PBE run on Cs3Tl2In [I4/mmm] finished: E_f = -0.08 eV atom⁻¹
r²SCAN run on YPb [Pnma] finished: volume = 29.0 Å³/atom
r²SCAN run on YAgGa [C2/m] finished: theoretical density = 7.02 g/cm3, energy relative to the most stable decomposition products = 29 meV/atom, atomisation energy per atom = 3.82 eV atom⁻¹, DOS at the Fermi level = 0.43 per eV per atom
r2SCAN+rVV10 run on K2CdSiS4 [C2] finished: volume = 25.6 Å³/atom
r2SCAN+U run on CoF4 (cobalt tetrafluoride) [Cmce] finished: theoretical density = 3.60 g/cm3
PBE run on AgPO3 (silver metaphosphate) [R32] finished: theoretical density = 1.47 g/cm3, energy relative to the most stable decomposition products = 38 meV/atom, atomisation energy per atom = 4.57 eV atom⁻¹
r2SCAN+rVV10 run on AgPdBr5 [P-1] finished: total magnetic moment per atom = 0.00 Bohr magnetons per atom
HSE06 run on half-Heusler ZrCoBi finished: calculated band gap Eg = 1.31 eV
r2SCAN+rVV10 run on PtI2 (platinum diiodide) [P42/m] finished: E_f = -0.10 eV atom⁻¹; vs measured: PtI2 (phase not stated): formation enthalpy -17 kJ/mol (298.15 K)
r²SCAN run on RbNdRu4P4 [C2/m] finished: theoretical density = 6.75 g/cm3, energy relative to the most stable decomposition products = 63 meV/atom, DOS at the Fermi level = 0.35 per eV per atom
r2SCAN+rVV10 run on CdVBr6 [C2] finished: calculated smallest direct band-gap energy Eg,dir = 0.45 eV
r²SCAN run on potarite (PdHg) finished: theoretical density = 14.57 g/cm3, atomisation energy per atom = 2.51 eV atom⁻¹, DOS at the Fermi level = 0.247 per eV per atom; vs measured: density 14.88 g/cm³ (potarite)
r2SCAN+U run on Cs4Mn3F12 [P2/m] finished: theoretical density = 4.18 g/cm3, energy relative to the most stable decomposition products = 61 meV/atom
PBE run on Zn2(AsO4)(OH) [P-1] finished: E_f = -1.31 eV atom⁻¹; vs measured: Zn2(AsO4)(OH) (Pnnm): formation enthalpy -1402 kJ/mol (powder, 298.15 K, acid-solution calorimetry in 5 N HCl)
HSEsol run on Cs2MgBrCl3 [Pnma] finished: volume = 35.7 Å³/atom
r²SCAN run on LiBC2 [C2] finished: theoretical density = 2.10 g/cm3, atomisation energy per atom = 6.04 eV atom⁻¹, DOS at the Fermi level = 0.02 per eV per atom
HSE06 run on K4(SO4)Te [R3m] finished: calculated band gap Eg = 3.24 eV
r2SCAN, harmonic run on BaPa2O6 [P4/mmm] finished: r2SCAN frequency of the lowest optical mode at Γ (negative values denote imaginary frequencies) = 74 cm⁻¹, highest Γ-point phonon frequency without LO-TO splitting (r2SCAN) = 731 cm⁻¹, ω_min at cell-doubling q-points (r2SCAN, negative if imaginary) = 23 cm⁻¹, softest unstable phonon frequency calculated with the r2SCAN functional (negative, or 0 if there is none) = 0 cm⁻¹, maximum phonon wavenumber at the r2SCAN level = 816 cm⁻¹, mean phonon wavenumber at the r²SCAN level = 258 cm⁻¹
PBE0 run on Cs2LiLuF6 [Fm-3m] finished: volume = 17.2 Å³/atom
r2SCAN+U run on RbFeMo2O8 (rubidium iron molybdate) [P-3] finished: E_f = -1.99 eV atom⁻¹
PBE run on BaAu2 [P6/mmm] finished: volume = 29.1 Å³/atom; vs measured: volume 27.44 Å³/atom (diffraction)
r2SCAN+U run on MnF2 (manganese difluoride) [Fd-3m] finished: maximum local moment m_max = 4.08 Bohr magnetons, saturation magnetisation μ_0M_s = 0.00 T, energy change from FM to the most stable non-FM ordering = -29 meV per magnetic atom; vs measured: MnF2 (rutile, P42/mnm): ordered moment 5 μB (for Mn)
HSE06 run on SbAsO3 [P21/c] finished: calculated smallest direct band-gap energy Eg,dir = 4.74 eV, calculated electronic band gap Eg with SOC included = 4.59 eV
HSE06 run on AgBiS2 (silver bismuth disulfide) [P-31m] finished: calculated band gap Eg = 0.67 eV; vs measured: AgBiS2 (alloy, Fm-3m): band gap 0.79 eV (photothermal deflection spectroscopy)